First-principles data

Compound; Space group; System; Functional; Average volume per atom [Å^3/atom]; observed
Cu3AgPb2Te6; P1, #1; -1.5% uniaxial strain along [001]; SevenNet-0 (machine-learned potential); 32.1; -
ordered PbSe0.75Te0.25; Pmmm, #47; -; r2SCAN; 30.9; -
Bi2SeO6; Cmce, #64; -; MACE-MPA-0 (machine-learned potential); 13.3; -
Cd2TlAlCl4; Cm, #8; -; r2SCAN; 29.9; -
KInBr3; R-3; -; PBEsol; 35.1; -
SrZrTeO6; P312; at 6 GPa; r2SCAN; 14.0; -
Sn4Si2TeSe; P-6m2, #187; -; PBEsol; 24.4; -
ordered K0.2Na0.8Br; Immm, #71; -; PET-OMat-S (machine-learned potential); 29.7; -
K2Na2PoS; P4/nmm, #129; -; PBEsol; 30.8; -
KSrCO3F; P-6m2, #187; -; WC; 15.9; volume 16.07 Å³/atom (293 K, diffraction)
CaLaPTe; R3m, #160; -; SevenNet-0 (machine-learned potential); 30.1; -
C2ZnN2Se2; C2/m, #12; at 0.5 GPa; r²SCAN+D3(BJ); 18.1; -
MnRhP; P-62m, #189; -; r2SCAN; 13.4; -
hexagonal Ni2In; P63/mmc; -; mBEEF; 13.6; volume 13.56 Å³/atom (diffraction)
TiTaFePt; F-43m, #216; -; MACE-MPA-0 (machine-learned potential); 15.4; -
bromoform (CHBr3); P6_3, #173; at 1.5 GPa; LDA; 19.7; -